cubic antiperovskite Sr3SiO (Pm-3m) was studied in r2SCAN, where its volume per atom equals 25.5 Å^3/atom. As measured, Sr3SiO (Pnma) has a volume of 25.54 Å³/atom (diffraction).

Within HSE06, La6BiAsO12 (R-3) (remark: doubtful: it includes the strain energy of another functional's geometry) is found to have an enthalpy of mixing ΔH_mix from the R-3 end members La3BiO6 and La3AsO6 of -17.27 meV per atom.

Within r2SCAN, Ru2Cu (I4/mmm) (constrained to the Ru2Pt lattice) is found to have a computed bandgap energy of 0.00 eV.

Within PBEsol, BaSrPd2Zn2 (P-3m1) is found to have a bulk modulus B0 of 53 GPa.